Formula, Space group, System, Theory, Remark, Result, experiment
marcasite-type OsP2, Pnnm, -, GW (G0W0@PBE), -, theoretical band gap 0.92 eV, "optical gap = 1.2 eV (at 300 K, by optical reflectance, on a polycrystal)"
NbCuNa2O4, No. 187, -, MACE-MPA-0 (machine-learned potential), without LO-TO splitting, highest zone-center phonon 765 cm⁻¹, -
SnTiCd2O6, No. 146, (0001)-plane biaxial strain: -1.6%, PBEsol, -, "energy relative to the unstrained cell 7.082 meV/atom; mean in-plane stress, positive in tension -5.119 GPa", -
CaZrSb2, R-3m, -, PBEsol, -, density of states within about 0.2 eV of the Fermi level 0.254 states/eV per atom; mean Fermi velocity 5.863 10⁵ m/s, -